DFT results

PBE+D3 run on InAlAsSb in Pm, +1.5% uniaxial strain along [100] finished: volume = 29 Å³ per atom
PBE+U run on Li6TiMn2F18 in No. 164 finished: largest spin moment on one atom = 2.970 μB
GGA-PBE run on Hf3Co3GeSi2 in No. 189, lattice fixed to that of Ti3Co3GeSi2 finished: density of states within about 0.2 eV of the Fermi level = 0.599 states/eV per atom
r2SCAN meta-GGA run on manganese telluride (MnTe) in No. 225 finished: elastic constant C12 = 32.38 GPa, elastic constant C44 = 29.06 GPa, largest spin moment on one atom = 4.602 μB, Poisson's ratio (Hill average) = 0.263, longitudinal speed of sound in a polycrystal = 3.945 km/s, transverse speed of sound in a polycrystal = 2.236 km/s [expt.: MnTe (NiAs type, P63/mmc): ordered moment 5 μB (for Mn); MnTe (hexagonal, P63/mmc): longitudinal speed of sound 3.42 km/s (82 K, in 40 kOe magnetic field), transverse speed of sound 1.83 km/s (81 K, in 40 kOe magnetic field)]
GGA-PBE run on RuCoNiSi6 in No. 44 finished: volume = 14 Å³ per atom
GGA-PBEsol run on Pt3Ni3Ge2Si in No. 6, (001) biaxial strain, ε∥ = -4.5%, ε⊥ = 0 finished: mean distance to the nearest neighbour = 2.294 Å, shortest distance from Ge to its first shell of neighbours = 2.242 Å, longest distance from Ge to its first shell of neighbours = 2.676 Å
PET-MAD-S 1.6 (machine-learned potential) run on δ-tungsten mononitride (remark: without LO-TO splitting) finished: top optical phonon = 443 cm⁻¹
DFT-LDA run on GeMgSeTe in No. 187 finished: computed band gap = 0.6 eV
optB88-vdW run on hexagonal La2O2S in P-3m1, -1.2% biaxial strain in the (11-20) plane finished: volume = 20 Å³ per atom [expt.: unstrained La2O2S (P-3m1): volume 19.70 Å³/atom (diffraction)]
PBE+D3 run on cadmium sulfide (CdS) in No. 160, relaxed from R3m polymorph 1 finished: computed smallest direct gap = 1.044 eV [expt.: CdS (greenockite, P63mc): band gap 2.4 eV]
HSE06@PBE run on ZrSn3S8 in R-3m finished: computed band gap = 1.5 eV
GGA-PBE run on ordered Sn0.5Si0.5O2 in No. 31, biaxially strained by +2.4% in the (001) plane finished: lattice constant a = 3.059 Å, lattice constant b = 9.408 Å, lattice constant c = 4.368 Å, density = 5.569 g/cm³, mean distance to the nearest neighbour = 1.881 Å, shortest distance from Si to its first shell of neighbours = 1.770 Å